Q: What does r2SCAN give for a Si-for-P substitution (Si_{P}) in hexagonal BP (boron phosphide) [P6_3/mmc, hexagonal] (1 in 18)?
A: The maximum local spin moment is 0.071 μ_B.

Task: estimate the PBE+U result for rhombohedral BiFeO3 [R3c].
Answer: maximum local spin moment 4.164 μ_B
As measured, it has an ordered moment of 4.11 μB (rhombohedrally distorted perovskite, single crystal, for Fe).

Task: estimate the HSE06 result for AlFe2B2 MAB phase.
Answer: maximum local spin moment 1.694 μ_B
In experiments on it, the ordered moment is 1.4 μB (orthorhombic AlFe2B2 type, for Fe, neutron powder diffraction).

Q: What does PBEsol give for BaFe2S4 [P63]?
A: The maximum local spin moment is 2.668 μ_B.

Task: estimate the RPBE result for a neutral Al vacancy (site 3 of 3) in GaAlSb2 [P3m1] (36-atom cell).
Answer: maximum local spin moment 0.096 μ_B

Task: estimate the PBE+U result for a (010)-oriented surface of orthorhombic MnNa2Cl4 [Pbam, orthorhombic] (18.1 Å film).
Answer: maximum local spin moment 4.636 μ_B

Q: What does r2SCAN give for a two-dimensional structure of Fe2Mg2Cl2I5Br?
A: The maximum local spin moment is 3.534 μ_B and the enthalpy of mixing from the two-dimensional end members MgFeClBr3 and MgFeClI3 of the same structure type is -4.082 meV per atom.

Q: What does PBEsol give for a neutral Hf vacancy (V_{Hf}) (site 1 of 2) in orthorhombic ZrHf3O8 [Pmm2, orthorhombic] (24-atom cell)?
A: The maximum local spin moment is 0.420 μ_B.

Q: What does mBJ give for Bi substituting for Si (site 1 of 2) in ZrSi5N8 [I-4] (1 in 10)?
A: The maximum local spin moment is 0.221 μ_B.

Q: What does PBEsol+U give for CuSe2O5 [P-1]?
A: The maximum local spin moment is 0.604 μ_B.
In experiments on CuSe2O5 (C2/c), the ordered moment is 0.52 μB (for Cu, at 6 K, by neutron diffraction, on a single crystal).

Task: estimate the r2SCAN result for a (11-20)-oriented surface of trigonal FeCuOSe [P3m1, trigonal] (7.0 Å film) (remark: not the ground state).
Answer: maximum local spin moment 3.482 μ_B

Task: estimate the PBE+D4+U result for rhombohedral Zn18Te17Cl [R3m, rhombohedral] (remark: doubtful).
Answer: maximum local spin moment 0.000 μ_B

Task: estimate the PBE result for a Ta-for-Zr substitution (Ta_{Zr}) (site 2 of 2) in tetragonal Zr3HfO8 [P-4m2, tetragonal] (16.7% Ta) (remark: doubtful).
Answer: maximum local spin moment 0.573 μ_B

Q: What does LDA give for a (110)-oriented surface of cubic CoTi [Pm-3m, cubic] (16.6 Å film)?
A: The maximum local spin moment is 0.000 μ_B.

Task: estimate the rSCAN result for MgCr2O4 [I41/amd].
Answer: maximum local spin moment 2.830 μ_B
In the lab, it shows an ordered moment of 1.94 μB (for Cr, neutron diffraction).

Q: What does LAK give for tetragonal V2MnK2O7 [P-42_1m, tetragonal]?
A: The maximum local spin moment is 4.313 μ_B.

Task: estimate the PBEsol+U result for H4FeO2Cl2 [C2/m].
Answer: maximum local spin moment 3.794 μ_B

Task: estimate the r2SCAN result for monoclinic Co3Li4OF8 [Cm, monoclinic].
Answer: maximum local spin moment 2.618 μ_B

Task: estimate the PBE result for a Cd-for-Li substitution (Cd_{Li}) (site 2 of 5) in trigonal CuLi5Cl6 [P3m1, trigonal] (1 in 15).
Answer: maximum local spin moment 0.236 μ_B

Task: estimate the PBEsol result for rhombohedral Ru2BiMnO6 [R3, rhombohedral].
Answer: maximum local spin moment 2.721 μ_B

Task: estimate the LDA result for MgMnS3 [R-3].
Answer: maximum local spin moment 2.489 μ_B

Q: What does HSE06 give for the (11-20) surface of CsCrS2 [R-3m] (3.7 Å film)?
A: The maximum local spin moment is 2.842 μ_B.

Task: estimate the PBEsol result for orthorhombic FeOF (iron oxyfluoride) [Pmn2_1, orthorhombic].
Answer: maximum local spin moment 3.283 μ_B
As measured, FeOF (tetragonal, P42/mnm) has an ordered moment of 4.8 μB (for Fe, neutron diffraction).

Q: What does PBEsol give for MnWO4 [P2/c]?
A: The maximum local spin moment is 4.309 μ_B.
In experiments on it, the ordered moment is 4.42 μB (for Mn).

Task: estimate the r2SCAN result for a neutral C vacancy (V_{C}) in strontium dicarbide-II (24-atom cell) (remark: doubtful).
Answer: maximum local spin moment 0.773 μ_B

Q: What does LDA give for cubic Fe4C [Pm-3m, cubic]?
A: The maximum local spin moment is 2.686 μ_B.

Q: What does LDA give for C substituting for N in H4NF [P63mc] (1 in 6) (remark: doubtful)?
A: The maximum local spin moment is 0.153 μ_B.

Task: estimate the r2SCAN result for Ni8CO [P4/mmm].
Answer: maximum local spin moment 0.811 μ_B

Q: What does optB88-vdW give for a (11-20)-oriented surface of hexagonal FeNi [P-6m2, hexagonal] (4.9 Å film)?
A: The maximum local spin moment is 2.972 μ_B.

Task: estimate the PBEsol result for orthorhombic K2NiF4 (potassium tetrafluoronickelate) [Fmmm, orthorhombic].
Answer: maximum local spin moment 1.572 μ_B
Measurements on K2NiF4 (K2NiF4 type, I4/mmm) find an ordered moment of 2 μB (for Ni).

Task: estimate the SCAN result for a two-dimensional structure of orthorhombic CrSBr (chromium sulfur bromide) [Pmmn, orthorhombic] (2 layers).
Answer: maximum local spin moment 2.984 μ_B

Task: estimate the HSE06 result for LiNiP2O7 [C2].
Answer: maximum local spin moment 0.949 μ_B